Computed values

## CsNC in Amm2, with the lattice vectors of CsNO
LDA results
theoretical band gap: 3.2 eV

## C2Si in P3m1
GFN1-xTB (tight binding) results
volume: 9 Å³ per atom

## zinc-blende GaN in F-43m, +1.5% uniaxial strain along [111]
MACE-MPA-0 (machine-learned potential) results
energy relative to the unstrained cell: 2.792 meV/atom
uniaxial stress, positive in tension: 5.118 GPa

## BaPbTi2O6 in Pmm2, ε_biax = +1.6% in the (010) plane
GW (G0W0@PBE) results
theoretical band gap: 3.7 eV

## rhombohedral BaTiO3, ε_biax = -2.4% in the (0001) plane
PBE results
energy relative to the unstrained cell: 15.43 meV/atom
mean in-plane stress, positive in tension: -7.816 GPa

## LaLuAl2O6 in Pmma
PBE results
theoretical band gap: 4.3 eV

## AsSbSe2Te in P2/m
r²SCAN+D3(BJ) results
formation energy: -0.1 eV per atom

## SiGe in Pm, -1.6% uniaxial strain along [010]
GFN1-xTB (tight binding) results
volume: 23 Å³ per atom

## LaTaN2O in Fmmm, uniaxially strained by -2% along [010]
PBEsol results
energy relative to the unstrained cell: 5.482 meV/atom
uniaxial stress, positive in tension: -6.707 GPa

## MoSeTe in P-3m1, ε_biax = +3% in the (0001) plane
PET-OMAD-S+D3(BJ) (machine-learned potential) results
lowest optical phonon at the zone centre (negative if imaginary): 33.48 cm⁻¹

## ordered Cd0.5Mg0.5S0.5Se0.5 in P3m1, ε_biax = +1.5% in the (11-20) plane
LDA results
mean electron effective mass: 0.14 electron masses

## AgCo2Sn in Pmm2
MACE-MPA-0 (machine-learned potential) results
shear modulus (Hill average): 32.63 GPa
Young's modulus (Hill average): 88.08 GPa

## CuSe in P63mc
PBE+D3 results
density of states within about 0.2 eV of the Fermi level: 0.813 states/eV per atom
mean Fermi velocity: 4.405 10⁵ m/s

## ReMoS4, 2D form, uniaxial strain of +1.6% in the sheet plane, transverse to the shortest primitive vector
PBE+rVV10L results
work function: 4.5 eV

## Na4MgAg in I422
PET-OMAD-S (machine-learned potential) results
remark: without LO-TO splitting
highest zone-center phonon frequency: 224 cm⁻¹

## PbBi2TiO6 in R3
MACE-MPA-0+D3(BJ) (machine-learned potential) results
bulk modulus: 78 GPa

## shandite (Ni3Pb2S2), ε_biax = +1.5% in the (0001) plane
LDA results
volume: 17 Å³ per atom
experiment: unstrained Ni3Pb2S2 (R-3m): volume = 17.51 Å³/atom (diffraction)

## ScF3 in Pm-3m
HSEsol results
theoretical smallest direct gap: 9.085 eV

## ordered MgIn0.5Al1.5O4 in R-3m, ε_biax = -4.5% in the (10-10) plane
PBEsol results
volume: 10 Å³ per atom

## Ba2La2MnO6 in I4/mmm
PBEsol results
remark: doubtful: the average over energy may be far from the value at the Fermi level itself, and can even change the other way
density of states within about 0.4 eV of the Fermi level: 0.199 states/eV per atom

## TiNb4Ru5 in P4/mmm, +1.8% shear strain between [001] and [100]
r2SCAN results
mean distance to the nearest neighbour: 2.697 Å
shortest distance from Ti to its first shell of neighbours: 2.636 Å
longest distance from Ti to its first shell of neighbours: 2.654 Å

## ZrSiC2 in P63mc, +3% biaxial strain in the (0001) plane, other dimensions held
GW (G0W0@PBEsol) results
theoretical band gap: 1.3 eV

## MoSSe in P-6m2, +2% biaxial strain in the (0001) plane
PBE+D3(BJ) results
theoretical smallest direct gap: 0.660 eV

## ScRuNi2O6 in R3
PBEsol results
remark: not the ground state
theoretical band gap: 0.0 eV

## ordered AlAs0.75Sb0.25 in R3m, ε_biax = -2% in the (0001) plane
PBE results
volume: 24 Å³ per atom

## zinc-blende GaP
PET-MAD-S 1.6 (machine-learned potential) results
volume: 20 Å³ per atom
experiment: volume = 20.24 Å³/atom (diffraction)

## Ge2SiN4 in P21/m, ε_biax = -1.5% in the (001) plane
SevenNet-0 (machine-learned potential) results
energy relative to the unstrained cell: 5.713 meV/atom
mean in-plane stress, positive in tension: -5.217 GPa

## Sb2TaNbS8, sheet
PBE results
lowest optical phonon at the zone centre (negative if imaginary): -41.03 cm⁻¹

## CuPt-ordered Ga0.5Al0.5As
revPBE results
theoretical smallest direct gap: 0.745 eV

## TiSnS4, 2D form
AM05 results
density of states within about 0.2 eV of the Fermi level: 0.127 states/eV per atom

## rock-salt YN in Fm-3m
HSE06 results
theoretical smallest direct gap: 1.515 eV
experiment: smallest direct gap = 1.45 eV (powder, optical absorption edge)

## anatase HfO2 in I41/amd
optB88-vdW results
hole mass (harmonic mean over directions): 1.804 m_e